{"compound": "RbBrF", "space_group": "I4/mmm", "method": "DFT-LDA", "m_h* (harmonic average over directions) [m_0]": 2.170}
{"compound": "TaWS₂Se₂", "space_group": "Pm", "method": "r2SCAN+D3(BJ)", "E_form [eV per atom]": -0.91}
{"compound": "cubic niobium-tin", "system": "ε_[001] = +2.4%, uniaxial", "method": "optB86b-vdW", "calculated energy band gap [eV]": 0.00, "lab value": "unstrained Nb3Sn (A15, Pm-3n): band gap 0 eV (a metal, no gap)"}
{"compound": "Mn₂Fe₃Al₄", "space_group": "P3̄m1", "method": "MACE-MPA-0 (machine-learned potential)", "modulus of rigidity (Hill average) [GPa]": 68.14, "Hill Young's modulus E_H [GPa]": 173.9, "elastic modulus C11 [GPa]": 259.2, "elastic modulus C12 [GPa]": 89.28, "elastic modulus C13 [GPa]": 51.53, "elastic modulus C33 [GPa]": 263.8}
{"compound": "SnPb₉Si₂", "space_group": "P4̄m2", "method": "HSE12s", "calculated energy band gap [eV]": 0.00}
{"compound": "Ga₃B₃As₄Sb₂", "space_group": "P3m1", "system": "using the Al₃B₃As₄Sb₂ cell parameters", "method": "mTASK", "electronic density of states near the Fermi level (within about 0.4 eV) [states/eV per atom]": 0.049}
{"compound": "γ-nickel orthosilicate", "system": "at 20 gigapascals", "method": "revM06", "net magnetization [μB per atom]": 0.57}
{"compound": "Bi2O2Se", "space_group": "I4/mmm", "method": "DFT (PBEsol)", "m_h* (harmonic average over directions) [m_0]": 0.586, "median photon energy hν for optical transitions [eV]": 3.643, "lab value": "hole mass 2.41 m_e (single crystal, longitudinal, ARPES)"}
{"compound": "C₁₀H₁₁NTe", "space_group": "P1̄", "method": "r2SCAN+D4+SOC", "V/N [Å^3/atom]": 10.5, "lab value": "volume 11.24 Å³/atom (294 K, diffraction)"}
{"compound": "C₂₀H₁₈F₂N₂O₄", "space_group": "P1̄", "method": "rVV10", "calculated minimum direct band gap [eV]": 1.242}
{"compound": "MnRhCoGe", "space_group": "F4̄3m", "method": "HSE06 hybrid DFT", "V/N [Å^3/atom]": 13.1}
{"compound": "SrMn3O4", "space_group": "Cmmm", "method": "r2SCAN meta-GGA", "electronic density of states near the Fermi level (within about 0.2 eV) [states/eV per atom]": 0.282, "spin polarisation of the electronic states near the Fermi level [%]": -0.44, "maximum atom-resolved spin moment [Bohr magnetons]": 3.798}
{"compound": "K₄Na₂SbBi", "space_group": "P6̄m2", "system": "-3.6% strain along the [11̄00] axis, no transverse cell relaxation", "method": "PET-MAD-S 1.6 (machine-learned potential)", "strain-induced change in total energy [meV/atom]": 5.053, "applied uniaxial stress (σ > 0 for tension) [GPa]": -1.202}
{"compound": "Ta₂Co₂AlSb", "space_group": "I4̄2d", "method": "r2SCAN meta-GGA", "calculated energy band gap [eV]": 1.09}
{"compound": "CdPtSn", "space_group": "F-43m", "system": "on the lattice of MgPtSn", "method": "SCAN+rVV10", "electronic density of states near the Fermi level (within about 0.2 eV) [states/eV per atom]": 0.359, "mean Fermi speed [10⁵ m/s]": 11.57}
{"compound": "CaAg₆Sn₂", "space_group": "P4/mmm", "method": "SevenNet-l3i5 (machine-learned potential)", "remark": "doubtful: it relaxed to a cell whose proportions differ from the given one's by over 8%", "V/N [Å^3/atom]": 21.9}